DFT results

* zinc-blende silicon carbide: PBE+D3(BJ) formation enthalpy -0.33 eV/atom [experiment: formation enthalpy = -65.3 kJ/mol (β, cubic, 298 K)]
* NbVO₅ (space group Cc), N-on-O substitution (N_O) (site 3 of 5), dopant: N, 10%: r2SCAN meta-GGA net spin magnetic moment per cell 1 μ_B, largest atomic spin magnetic moment 0.580 μ_B
* TiVO₄ (space group Cmmm), (100) surface plane, t_film = 9.7 Å: PET-OMat-S (machine-learned potential) specific surface energy 0.71 J m⁻²
* WMoIn2As2 (space group C2/m), (100) surface, 9.3 Å film: DFT (PBEsol) computed band-gap energy 0.00 eV
* GST124 (space group R3m), nanosheet, 2 ML: r2SCAN+rVV10 (remark: doubtful) valence band maximum below the vacuum level 5.22 eV
* ordered Al₀.₂₅In₀.₇₅P (space group P4̄3m), neutral vacancy on the P sublattice (V_P), calculated in a cell of 32 atoms: DFT-LDA computed largest gap near EF 0.982 eV, computed energy gap between occupied and unoccupied states 0.000 eV [experiment: Al0.25In0.75P (alloy, P63mc): band gap = 2.05 eV (nanostructure, 300 K, cathodoluminescence)]
* NiAs-type platinum monobismuthide (space group P6₃/mmc), (112̄0) surface plane, t_film = 6.5 Å: r2SCAN meta-GGA work function Φ 4.56 eV
* HgSnNP (space group P3m1), neutral Sn-on-Hg antisite (Sn_Hg), 36-atom host supercell, chemical potentials taken from the elemental phases: optB88-vdW (remark: doubtful: it includes the strain energy of another functional's geometry) ΔEf -0.88 eV
* ordered Mg₀.₂₅Cd₀.₂₅Zn₀.₅O (space group P3m1), N-on-O substitution (N_O) (next to 4 Zn), 1 out of 16: DFT (PBE) substitution energy 4.50 eV
* GaNbS₂Se₂ (space group Pm): PBE+D3(BJ) average interlayer spacing 5.743 Å
* TaMoS₄ (space group P6̄m2), Bi-on-Ta substitution (Bi_Ta), 1 out of 4: PBE+D3(BJ) a 3.293 Å, lattice constant c 12.00 Å, average of the 6 shortest interatomic distances from the doping site 2.662 Å, volume change per atom 4.125 %
* Pd (space group Fm-3m): SCAN average volume per atom 14.9 Å3/atom [experiment: volume = 14.71 Å³/atom (diffraction)]